Computed values

CsCl-type TiZn
functional: GGA-PBE
remark: doubtful: it includes the strain energy of another functional's geometry
ΔH$_f$: -0.18 eV per atom

ordered MgGa$_{0.5}$Al$_{1.5}$O$_4$ (R-3m)
functional: GGA-PBEsol
ΔH$_f$: -2.84 eV per atom

Ge$_2$SiN$_4$ (Pm)
functional: optB88-vdW
remark: doubtful: it includes the strain energy of another functional's geometry
ΔH$_f$: -0.49 eV per atom

Ga$_6$P$_3$Sb$_2$As (Pm)
functional: LDA
remark: doubtful: it includes the strain energy of another functional's geometry
ΔH$_f$: -0.25 eV per atom

ordered WTe$_{0.5}$S$_{0.5}$Se (Pm)
functional: r²SCAN
remark: doubtful: it includes the strain energy of another functional's geometry
ΔH$_f$: -0.52 eV per atom

TaNbW$_2$S$_5$O$_3$ (Cm)
functional: GGA-PBEsol
ΔH$_f$: -1.21 eV per atom

BaTe$_2$S (P-42$_1$m)
functional: SevenNet-0 (machine-learned potential)
ΔH$_f$: -0.93 eV per atom

In2Ga3As5 (C2)
functional: GGA-PBE
remark: doubtful: it includes the strain energy of another functional's geometry
ΔH$_f$: -0.29 eV per atom

ordered W$_{0.5}$Mo$_{0.5}$S$_2$ (Cmmm)
functional: r²SCAN
ΔH$_f$: -0.54 eV per atom

ZnTiSb2 (R3m)
functional: PET-OMat-S+D3(BJ) (machine-learned potential)
ΔH$_f$: 0.03 eV per atom

TiVO4 (Pmc21)
functional: r²SCAN
remark: doubtful: it includes the strain energy of another functional's geometry
ΔH$_f$: -2.92 eV per atom

ordered Hf$_{0.5}$Zr$_{0.5}$SiO$_4$ (P2)
functional: SevenNet-0 (machine-learned potential)
ΔH$_f$: -2.90 eV per atom

VCrP$_2$Se$_8$ (C2)
functional: r2SCAN+rVV10
ΔH$_f$: -0.44 eV per atom

Ru3Al2Si (P-3m1)
functional: LDA
remark: doubtful: it includes the strain energy of another functional's geometry
ΔH$_f$: -0.74 eV per atom

TiSSe (P-3m1), nanosheet, thickness 1 layer
functional: PET-MAD-S 1.6 (machine-learned potential)
remark: doubtful: it includes the strain energy of another functional's geometry
ΔH$_f$: -1.25 eV per atom

CdSb (Pbca)
functional: LAK
remark: doubtful: it includes the strain energy of another functional's geometry
ΔH$_f$: -0.12 eV per atom
lab value: formation enthalpy -14.4 kJ/mol, or -0.0746 eV/atom (298 K)

PdCu$_7$ (Pmmm)
functional: TPSS
remark: doubtful: it includes the strain energy of another functional's geometry
ΔH$_f$: -0.02 eV per atom

PdS$_2$ (Pbca)
functional: WC
ΔH$_f$: -0.38 eV per atom
lab value: formation enthalpy -78 kJ/mol (give or take 0.044, at 298 K)

ordered Sr$_{0.5}$Ca$_{0.5}$Br$_{1.5}$Cl$_{0.5}$ (R3m)
functional: GGA-PBE
ΔH$_f$: -2.22 eV per atom

GeBi$_2$Te$_4$ (R3m), nanosheet, thickness 1 layer
functional: rVV10
remark: doubtful: it includes the strain energy of another functional's geometry
ΔH$_f$: -0.09 eV per atom

alpha-quartz SiO$_2$ (P3$_2$21)
functional: r2SCAN+D3(BJ)
remark: doubtful: it includes the strain energy of another functional's geometry
ΔH$_f$: -3.07 eV per atom
lab value: formation enthalpy -910.7 kJ/mol (alpha quartz, single crystal, 298.15 K)

MnP-type WP (Pnma)
functional: GGA-PBE
ΔH$_f$: -0.38 eV per atom

ordered MgSn$_{0.5}$Si$_{0.5}$N$_2$ (I-4)
functional: PET-OMAD-S (machine-learned potential)
ΔH$_f$: -0.84 eV per atom

ZrGeSi$_4$N$_8$ (Pm)
functional: GGA-PBEsol
ΔH$_f$: -1.03 eV per atom

Li$_2$NbBiO$_6$ (R-3)
functional: SevenNet-l3i5 (machine-learned potential)
ΔH$_f$: -1.82 eV per atom

PdPt7Ge4Si4 (Cm)
functional: MACE-MPA-0 (machine-learned potential)
ΔH$_f$: -0.58 eV per atom

HfWN2 (P-6m2)
functional: SevenNet-l3i5 (machine-learned potential)
remark: doubtful: it relaxed to a cell whose proportions differ from the given one's by over 8%
ΔH$_f$: -0.86 eV per atom

CdMgSTe (P3m1)
functional: PBE+D3
remark: doubtful: it includes the strain energy of another functional's geometry
ΔH$_f$: -0.79 eV per atom

SnSi2CGe2 (Imm2)
functional: GGA-PBE
ΔH$_f$: 0.20 eV per atom

Pb3CdTe4 (C2/m)
functional: GGA-PBE
remark: doubtful: it includes the strain energy of another functional's geometry
ΔH$_f$: -0.36 eV per atom

ordered Cd$_{0.5}$Zn$_{0.5}$Te$_{0.25}$Se$_{0.75}$ (Fmm2)
functional: MACE-MPA-0+D3(BJ) (machine-learned potential)
ΔH$_f$: -0.55 eV per atom

ordered Sn$_{0.5}$Si$_{0.375}$Ge$_{0.125}$ (Cm)
functional: PET-OMat-S (machine-learned potential)
ΔH$_f$: 0.12 eV per atom